Simulation summary

Calculations on triclinic C$_{8}$H$_{6}$N$_{2}$O$_{2}$Se$_{4}$ [P$\bar{1}$, no. 2] (+0.8% (100) biaxial strain) with N12-SX yield a theoretical band gap of 1.3 eV.
With r2SCAN meta-GGA, we obtain for monoclinic nickel indium telluride (Ni$_{3}$In$_{2}$Te$_{2}$) [C2/m, no. 12] (+1.5% (100) biaxial strain) a theoretical band gap of 0.0 eV.
Calculations on SnPtS2Te2 [P2/m] (-1.2% biaxial strain in the (001) plane) with DFT-LDA yield a theoretical band gap of 0.0 eV.
Calculations on MnAlGe [I4mm] with vdW-DF2 yield a theoretical band gap of 0.4 eV. As measured, MnAlGe (P4/nmm) has a band gap of 0 eV (metallic, no gap).
Calculations on Heusler MnRh$_{2}$Si with HSE06 hybrid DFT yield a theoretical band gap of 0.0 eV.
With HSE06 hybrid DFT, we obtain for hexagonal strontium mercury arsenide (SrHgAs) [P$\bar{6}$m2, no. 187] (using the SrAuAs cell parameters) a theoretical band gap of 0.0 eV.
Calculations on Nb8Ag [I4/mmm] with DFT-LDA yield a theoretical band gap of 0.0 eV.
With revM06, we obtain for monoclinic ordered Cd$_{0.8}$Zn$_{0.2}$Se$_{0.2}$Te$_{0.8}$ [Cm, no. 8] a theoretical band gap of 2.9 eV.
With HSE06 hybrid DFT, we obtain for trigonal lead manganese tungsten oxide (PbMnWO$_{6}$) [P312, no. 149] (using the BaMnWO$_{6}$ cell parameters) a theoretical band gap of 2.5 eV.
Calculations on hexagonal intermetallic Sc$_{3}$Pd$_{2}$Al$_{4}$ [P$\bar{6}$, no. 174] (using the Sc$_{3}$Pd$_{2}$In$_{4}$ cell parameters) with HISS+SOC yield a theoretical band gap of 0.0 eV.
Calculations on GdCoPb5 [P4/mmm] with HISS yield a theoretical band gap of 0.0 eV.
Calculations on rhombohedral iron rhodium silicide (Fe$_{3}$RhSi$_{4}$) [R3, no. 146] with HSE06 hybrid DFT yield a theoretical band gap of 0.0 eV.
With optB86b-vdW, we obtain for trigonal Fe$_{6}$CN$_{2}$ [P$\bar{3}$1m, no. 162] (P = 15 GPa) a theoretical band gap of 0.0 eV.
With SOGGA, we obtain for monoclinic cesium aluminum selenide (CsAlSe$_{2}$) [C2/c, no. 15] a theoretical band gap of 2.8 eV.
With sX-LDA, we obtain for tetragonal ordered In$_{0.6}$Ga$_{0.4}$As$_{0.6}$Sb$_{0.4}$ [I$\bar{4}$m2, no. 119] (-2.4% uniaxial strain parallel to [100]) a theoretical band gap of 0.0 eV.
Calculations on CuAuBi2Te6 [Cm] (+2.4% uniaxial strain along [001]) with r2SCAN+D3(BJ) yield a theoretical band gap of 0.2 eV.
Calculations on orthorhombic niobium molybdenum oxide (NbMoO$_{5}$) [Pmma, no. 51] (using the IrMoO$_{5}$ cell parameters) with GGA-PBEsol yield a theoretical band gap of 0.0 eV.
With HSEsol, we obtain for trigonal intermetallic RuNi$_{2}$Al$_{3}$ [P$\bar{3}$m1, no. 164] (+1.5% (11$\bar{2}$0) biaxial strain) a theoretical band gap of 0.0 eV.
Calculations on 1T-niobium(IV) selenide (+2.4% [11$\bar{2}$0] uniaxial strain, lateral dimensions fixed) with optB88-vdW yield a theoretical band gap of 0.0 eV. In the lab, unstrained NbSe2 (2H, P63/mmc) shows a band gap of 0 eV (a metal, no gap).
Calculations on Ba3SrGe2O6 [P-3m1] (+2% biaxial strain in the (10-10) plane) with HSE06 hybrid DFT yield a theoretical band gap of 3.0 eV.
With AM05, we obtain for tetragonal tungsten chromium platinum carbide (WCr$_{2}$PtC) [P4/mmm, no. 123] (-0.5% (001) biaxial strain) a theoretical band gap of 0.0 eV.
With B3LYP, we obtain for monoclinic MgLi$_{2}$SiS$_{4}$ [C2, no. 5] a theoretical band gap of 5.0 eV.
With HSE06 hybrid DFT, we obtain for FePdSb [P4/nmm] (spins up-up-down-down) a theoretical band gap of 0.0 eV.
Calculations on orthorhombic intermetallic LaNiSn$_{2}$ [Cmcm, no. 63] with GGA-PBEsol yield a theoretical band gap of 0.0 eV.
Calculations on rock-salt cadmium(II) sulfide [Fm$\bar{3}$m, no. 225] (P = 5 GPa) with r2SCANh yield a theoretical band gap of 1.3 eV. When CdS (hexagonal, P63mc) at ambient pressure is measured, the band gap is 2.42 eV.
Calculations on orthorhombic niobium palladium silicide (NbPdSi) [Pnma, no. 62] (+2% biaxial strain parallel to (001), zero out-of-plane strain) with HSE06 hybrid DFT yield a theoretical band gap of 0.0 eV.
With HSE06 hybrid DFT, we obtain for monoclinic ordered PbS$_{0.625}$Se$_{0.125}$Te$_{0.25}$ [P2/m, no. 10] (+3% uniaxial strain parallel to [001]) a theoretical band gap of 0.5 eV.
With rVV10, we obtain for orthorhombic ZrTaReMoS$_{8}$ [Pmm2, no. 25] a theoretical band gap of 0.0 eV.
With HSE06 hybrid DFT, we obtain for La6O6SeS2 [P-31m] a theoretical band gap of 3.9 eV.
Calculations on trigonal ZrPt$_{4}$Se$_{8}$Te$_{2}$ [P3m1, no. 156] (using the VPt$_{4}$Se$_{8}$Te$_{2}$ cell parameters) with PBEsol+SOC yield a theoretical band gap of 0.0 eV.
Calculations on triclinic C$_{7}$H$_{7}$BrO$_{4}$ [P$\bar{1}$, no. 2] with HSE06+D3 yield a theoretical band gap of 3.8 eV.
Calculations on rhombohedral manganese chromium iron silicide (Mn$_{3}$Cr$_{5}$Fe$_{3}$Si$_{5}$) [R3m, no. 160] (+3% (0001) biaxial strain) with r2SCAN+rVV10 (remark: doubtful) yield a theoretical band gap of 0.0 eV.